{"formula": "Ga₂AlP₂As", "sg": "P3m1, no. 156", "case": "+2.4% biaxial strain in the (0001) plane", "xc": "PET-MAD-S 1.6 (machine-learned potential)", "energy relative to the unstrained structure [meV/atom]": 12.41, "average in-plane normal stress (+ tensile, − compressive) [GPa]": 3.785}
{"formula": "K₂MnCl₄Br₂", "sg": "I4/mmm, no. 139", "case": "+2.4% biaxial strain in the (001) plane", "xc": "r2SCAN meta-GGA", "cell volume per atom [Å^3/atom]": 28}
{"formula": "YSc4InN6", "sg": "P-3m1", "xc": "DFT-LDA", "cell volume per atom [Å^3/atom]": 12}
{"formula": "Ba2Co3IrAs4", "sg": "C222", "xc": "PBEsol+DMFT", "long-time d-shell moment in the paramagnet (maximum over sites) [μB]": 0.324, "highest instantaneous on-site magnetic moment of the d electrons [μB]": 1.446, "quasiparticle mass enhancement factor m*/mb": 1.380}
{"formula": "ordered LaW₂Si₀.₅Ge₁.₅C", "sg": "I4mm, no. 107", "xc": "MACE-MPA-0 (machine-learned potential)", "formation energy from the elements [eV atom⁻¹]": -0.4}
{"formula": "CsLiHgSe₂", "sg": "I-4m2, no. 119", "xc": "LAK", "theoretical minimum direct band gap [eV]": 1.350}
{"formula": "rock-salt burnt lime", "case": "+2% biaxial strain in the (110) plane, other dimensions held", "xc": "HSE06 hybrid DFT", "theoretical minimum direct band gap [eV]": 5.641, "experiment": "unstrained CaO (NaCl structure, Fm-3m): smallest direct gap = 6.88 eV (2 K, at X)"}
{"formula": "ordered TiPtGe₀.₅Si₀.₅", "sg": "R3m, no. 160", "xc": "DFT-LDA", "conduction-band effective mass [m0]": 0.53}
{"formula": "TiO2", "sg": "Pna21", "xc": "r2SCAN+rVV10", "cell volume per atom [Å^3/atom]": 24, "experiment": "TiO2 (P42/mnm): volume = 10.38 Å³/atom (diffraction)"}
{"formula": "GePb₉", "sg": "R3m, no. 160", "xc": "DFT-LDA", "remark": "doubtful: it includes the strain energy of another functional's geometry", "formation energy from the elements [eV atom⁻¹]": 0.3}
{"formula": "B₅N₂P₂As", "sg": "Imm2, no. 44", "xc": "r2SCAN meta-GGA", "lowest zone-center optical phonon frequency (negative if imaginary) [cm⁻¹]": 156.6}
{"formula": "BaO", "sg": "P63/m", "xc": "DD-r2SCANH", "theoretical minimum direct band gap [eV]": 3.951, "experiment": "BaO (NaCl type, Fm-3m): smallest direct gap = 3.98 eV (single crystal, 2 K, direct gap at X point)"}